Li3NiCoMnO6 (C2) by HSE06 → calculated Eg^dir 3.56 eV
FeSi-type OsSi (P213) by HSEsol → average volume per atom 13 Å³/atom [experiment: volume = 13.22 Å³/atom (diffraction)]
Na3Li(SO4)2·6H2O (R3c) by optB86b-vdW → a-axis lattice constant 8.403 Å, unit-cell edge length c 30.178 Å [experiment: a = 8.44, c = 30.19 Å]
CrCl2 (Pnnm) by r2SCANh (remark: in its own antiferromagnetic order) → magnetization M 0.0 μB/atom
CeN (Fm-3m), on the r2SCAN structure by HISS → calculated Eg^dir 0.38 eV
CaZn2N2 (P-3m1), single point on the r2SCAN geometry by G₀W₀@HSE06 → calculated band gap Eg 2.2 eV [experiment: band gap = 1.9 eV (crystalline CaZn2N2, powder, 300 K, optical absorption)]
Ag2WO4 (Pnn2) by PBE0 → E_form -1.3 eV per atom [experiment: Ag2WO4 (phase not stated): formation enthalpy = -221.2 kcal/mol (298 K)]
C40 VSi2 by HSEsol → a-axis lattice constant 4.488 Å, unit-cell edge length c 6.280 Å [experiment: a = 4.56, c = 6.36 Å (C40)]
pyrite-type RuS2 by SCAN → a-axis lattice constant 5.624 Å [experiment: a = 5.609 Å]
monazite CePO4 by r2SCANh → B0 122 GPa [experiment: bulk modulus = 121 GPa (polycrystal)]
TiOCl (Pmmn) by vdW-DF3-opt2 → a-axis lattice constant 3.229 Å, cell parameter along the b axis 3.992 Å, unit-cell edge length c 7.442 Å [experiment: a = 3.786, c = 8.045 Å (orthorhombic undistorted, diffraction, on the paper's own axes)]
barite (BaSO4) by vdW-DF3-opt2 → E_form -2.4 eV per atom [experiment: formation enthalpy = -1465 kJ/mol (298.15 K)]
defect chalcopyrite HgGa2Se4 by PBE → average volume per atom 27 Å³/atom
K3SmGa3B12S12I (P6322) by SCAN → E_form -0.9 eV per atom
BaAl4Se7 (Pc) by LAK → average volume per atom 28 Å³/atom [experiment: volume = 25.32 Å³/atom (93 K, diffraction)]
olivine Cd2GeO4 by rev-vdW-DF2 → E_form -1.5 eV per atom
zinc-blende GaAs (F-43m) by PBEsol → B0 69 GPa [experiment: bulk modulus = 75.5 GPa (zincblende, 300 K)]
α-Mg3Bi2 by rVV10 → E_form -0.2 eV per atom [experiment: formation enthalpy = -36.5 kcal/mol]
spinel ZnGa2O4 (Fd-3m) by HSE06 → calculated Eg^dir 4.59 eV
LaNi12B6 (Cmc21) by r2SCAN → average volume per atom 10 Å³/atom [experiment: volume = 10.37 Å³/atom (diffraction)]
fluorite EuF2 by PBE → calculated band gap Eg 0.0 eV
RbSb (P212121), lattice parameters and atomic positions from r2SCAN+rVV10 by r2SCANh → calculated Eg^dir 1.27 eV [experiment: band gap = 0.88 eV]
1T-TiSe2 (P-3m1) by HSEsol, Reuss's bound, as under hydrostatic pressure → B0 23 GPa
MnB4 (P21/c) by vdW-DF-cx → B0 278 GPa [experiment: bulk modulus = 254 GPa (monoclinic, Peierls-distorted, synchrotron powder X-ray diffraction in diamond anvil cell)]